DFT results

With DFT-PBE, we obtain for B2 RuZr (at 12 GPa) a length of lattice vector a of 3.203 Å, a theoretical density of 9.721 g/cm^3, a mean nearest-neighbor separation of 2.774 Å, a min. Zr–1NN distance of 2.774 Å, a maximum distance from Zr to its first-shell neighbors of 2.774 Å and a relative volume change of -5.640 %. In experiments on RuZr (Pm-3m) at ambient pressure, a = 3.253 Å (diffraction).
Calculations on Cd2SnZnO4 (cadmium tin zinc oxide) (No. 38) with PBE+D3(BJ) (remark: doubtful) yield a length of lattice vector a of 4.318 Å, a lattice parameter c of 7.277 Å, a mean nearest-neighbor separation of 2.151 Å and a maximum distance from O to its first-shell neighbors of 2.313 Å.